Q: What does r2SCAN+D3(BJ)+SOC give for a sheet of HgB2C8N8 [P-3m1] (1 layer)?
A: The E$_{vac}$ − E$_{VBM}$ is 9.88 eV.

Q: What does PBEsol give for Nb8AgAu23 [I4mm]?
A: The average DOS within approximately ±0.4 eV of the Fermi level is 0.540 states/eV per atom.

Task: estimate the r2SCAN+rVV10 result for a neutral Mn vacancy in a sheet of MnCa$_2$I$_6$ (periodic cell with 36 atoms) (remark: doubtful: the moment doesn't fit the electron count, so bands are partly filled on this k-mesh).
Answer: total spin magnetic moment of the cell 14.63 μ_B and maximum local spin moment 4.481 μ_B

Task: estimate the AM05 result for orthorhombic BiSc$_8$SbTe$_6$ [No. 42] (remark: doubtful: it includes the strain energy of another functional's geometry).
Answer: mixing enthalpy with respect to Pmm2 Sc$_4$SbTe$_3$ and Pmm2 Sc$_4$BiTe$_3$ -0.454 meV atom⁻¹

Q: What does r2SCAN+rVV10 give for monoclinic ZnMnCr$_2$F$_8$ [No. 12] (remark: not the ground state; doubtful: it includes the strain energy of another functional's geometry)?
A: The E$_{form}$ is -2.73 eV/atom.

Task: estimate the HSE06+D3(BJ) result for a Sn atom occupying a Bi lattice site (site 1 of 4) in triclinic BiBr [No. 2] (1 in every 16 substituted) (remark: doubtful).
Answer: calculated max. energy gap near E$_F$ 0.504 eV
In the lab, undoped BiBr (C2/m) shows a band gap of 0.22 eV (infrared absorption at room temperature).

Q: What does HSE06 give for CuAgCdI4 [C2]?
A: The electron band mass is 0.28 mₑ.

Q: What does GLLB-SC give for an ultrathin sheet of orthorhombic Ga$_2$S$_3$ [No. 36] (2-layer stack)?
A: The calculated direct band gap is 3.313 eV.
In the lab, bulk Ga2S3 (Cc) shows a band gap of 3.2 eV.

Task: estimate the r2SCAN result for Mg12AuIn3 [P4/mmm].
Answer: average DOS within approximately ±0.4 eV of the Fermi level 0.401 states/eV per atom

Q: What does HISS give for hexagonal Al$_3$In$_2$PdY$_3$(10$\bar{1}$0) surface [No. 189] (d$_{slab}$ = 6.2 Å) (remark: doubtful: it includes the strain energy of another functional's geometry)?
A: The surface energy per unit area is 1.35 J/m².

Task: estimate the PBEsol result for a neutral Al antisite on the Ti site in hexagonal Al$_3$TiZr$_2$ [No. 194] (36 atoms per supercell, pure elements as reference).
Answer: energy of formation -1.00 eV

Task: estimate the r2SCAN result for a Sb atom occupying a Si lattice site in cubic Co$_7$Si [No. 225] (1 in every 4 substituted).
Answer: average DOS within approximately ±0.4 eV of the Fermi level 0.746 states/eV per atom, near-E$_F$ spin polarization -51.39 % and maximum local spin moment 1.908 μ_B

Q: What does PBEsol+D3 give for orthorhombic Ag$_2$Au(100) surface [No. 71] (d$_{slab}$ = 10.0 Å) (remark: doubtful: it includes the strain energy of another functional's geometry)?
A: The surface energy per unit area is 1.73 J/m².

Q: What does HSE06 give for MgCd2Se3 [P-3m1]?
A: The calculated electronic band gap is 1.02 eV.

Task: estimate the r2SCAN result for CoRhAs2 [P21/m].
Answer: average DOS within approximately ±0.2 eV of the Fermi level 0.584 states/eV per atom

Q: What does HSE06 give for the (11-20) surface of HfPd2P2 [P-3m1] (7.8 Å film) (remark: doubtful: it includes the strain energy of another functional's geometry)?
A: The surface energy per unit area is 1.11 J/m².

Q: What does r2SCAN+D3(BJ)-ATM give for an ultrathin sheet of orthorhombic GeAs$_2$ [No. 55] (2-layer stack)?
A: The E$_{vac}$ − E$_{VBM}$ is 5.14 eV.

Task: estimate the HSE06 result for an As atom occupying a Se lattice site in monoclinic Mg$_6$S$_5$Se [No. 12] (1 in every 6 substituted).
Answer: calculated max. energy gap near E$_F$ 1.801 eV, calculated HOMO-LUMO energy gap ΔE$_{HL}$ 0.895 eV, total spin magnetic moment of the cell 1 μ_B and maximum local spin moment 0.440 μ_B

Q: What does r2SCAN give for a Ti atom occupying a Ca lattice site (11-fold site) in monoclinic AuCa$_2$Ge$_2$ [No. 12] (1 in every 12 substituted)?
A: The substitutional energy is 1.82 eV.

Q: What does HSE06 give for a thin (110)-oriented layer of MnMoV$_2$ (about 8 Å thick, with hafnium in place of the outermost manganese)?
A: The electron work function is 4.57 eV.

Task: estimate the LDA result for a P atom occupying a C lattice site (next to 5 Al) in rhombohedral Zr$_2$Al$_4$C$_5$ [No. 166] (20% P substitution).
Answer: average DOS within approximately ±0.4 eV of the Fermi level 0.138 states/eV per atom

Task: estimate the r2SCAN result for orthorhombic CoZrGe(001) surface [No. 62] (d$_{slab}$ = 7.1 Å).
Answer: average nearest-neighbor distance 2.472 Å, separation of the film's two opposite outermost atomic planes 5.899 Å and minimum distance between any two atoms 2.300 Å

Task: estimate the HSE12 result for a neutral Hf-on-Ti antisite in Hf2Ti2VN5 [R-3m] (40-atom cell).
Answer: average DOS within approximately ±0.4 eV of the Fermi level 0.275 states/eV per atom

Task: estimate the PBEsol result for a thin (001)-oriented layer of Ga$_5$Au$_2$ (around 10 Å in thickness, indices relative to the ordered structure's axes, outermost Au exchanged for Cu) (remark: doubtful).
Answer: average DOS within approximately ±0.2 eV of the Fermi level 0.292 states/eV per atom

Task: estimate the HSE06 result for monoclinic Eu$_2$SO$_6$ [No. 15].
Answer: maximum local spin moment 5.953 μ_B

Task: estimate the GAM result for the (010) surface of Au3InSbBi [P21/m] (6.1 Å film) (remark: doubtful: it includes the strain energy of another functional's geometry).
Answer: surface energy per unit area 0.22 J/m²

Task: estimate the HSEsol result for an ultrathin sheet of monoclinic VZrHfS$_6$ [No. 8] (1L).
Answer: maximum local spin moment 1.073 μ_B

Task: estimate the HSE06 result for Cl substituting for S (site 3 of 3) in W3MoS3Te5 [P1] (1 in 6) (remark: doubtful: it includes the strain energy of another functional's geometry).
Answer: substitutional energy 1.38 eV

Q: What does PET-MAD-S 1.6 (machine-learned potential) give for tetragonal SnLa$_4$Se$_3$(100) surface [No. 139] (d$_{slab}$ = 6.1 Å)?
A: The surface energy per unit area is 0.57 J/m².

Task: estimate the HSE06 result for an Al atom occupying a Ga lattice site in orthorhombic BiGa$_2$Sr$_5$ [No. 69] (1 in every 8 substituted).
Answer: average DOS within approximately ±0.4 eV of the Fermi level 0.698 states/eV per atom

Task: estimate the vdW-DF3-opt1 result for tetragonal Ru$_2$V$_3$(110) surface [No. 123] (d$_{slab}$ = 6.3 Å) (remark: doubtful).
Answer: average DOS within approximately ±0.2 eV of the Fermi level 1.175 states/eV per atom

Q: What does HSE06 give for an Au atom occupying a Mg lattice site in cubic InZnScMg [No. 216] (1 in every 8 substituted)?
A: The average DOS within approximately ±0.4 eV of the Fermi level is 0.295 states/eV per atom.